First-principles data

[PET-OMAD-S (machine-learned potential)] KBaInP₂ (No. 115): formation energy from the elements = -0.30 eV/atom
[GGA-PBE] KNaCl2 (P-3m1), +1.5% biaxial strain in the (0001) plane: average electron effective mass = 0.43 m_0
[PET-OMat-S (machine-learned potential)] GaAlBi₂ (No. 160), using the GaAlSb₂ cell parameters: elastic stiffness coefficient c44 = 16.14 GPa, ν (Hill average) = 0.355, polycrystalline P-wave velocity = 3.495 km s⁻¹, transverse wave speed cT in a polycrystalline solid = 1.658 km s⁻¹, Debye temperature from elastic constants = 178.5 K
[GGA-PBEsol] Ta₃VC₄ (No. 11), -1% (001) biaxial strain: N(E) within ~0.4 eV of EF = 0.375 states/eV per atom, E_strain = 4.338 meV atom⁻¹, mean in-plane stress (negative in compression) = -6.602 GPa
[PET-MAD-S 1.6 (machine-learned potential)] stishovite (silica): cell volume per atom = 7.8 Å^3/atom [experiment: volume = 7.77 Å³/atom (300 K, diffraction)]
[DFT-LDA] AlNbCo₆ (No. 123): formation energy from the elements = -0.27 eV/atom
[DFT-LDA] Cu₂MnBr₆, 2D sheet, biaxial in-plane strain ε = +3%: valence band maximum below the vacuum level = 6.06 eV
[MACE-MPA-0+D3(BJ) (machine-learned potential)] CuAu-ordered GaAlN₂, +2% (001) biaxial strain: cell volume per atom = 11.1 Å^3/atom
[rVV10] copper(II) selenide (No. 59) (remark: doubtful: it includes the strain energy of another functional's geometry): formation energy from the elements = 0.01 eV/atom [experiment: CuSe (P63/mmc): formation enthalpy = -33.5 kJ/mol (powder, 298.15 K, EMF)]
[LDA+U] Fe₂Se₃O₉ (No. 176), uniaxial strain ε = +1.5% along [0001] (remark: not the ground state): calculated energy band gap = 1.61 eV
[SevenNet-l3i5 (machine-learned potential)] Al₄HfZrC₅ (No. 160), -1% (112̄0) biaxial strain: E_strain = 2.919 meV atom⁻¹, mean in-plane stress (negative in compression) = -3.905 GPa
[GGA-PBEsol] YCuOTe (No. 25): cell volume per atom = 20.3 Å^3/atom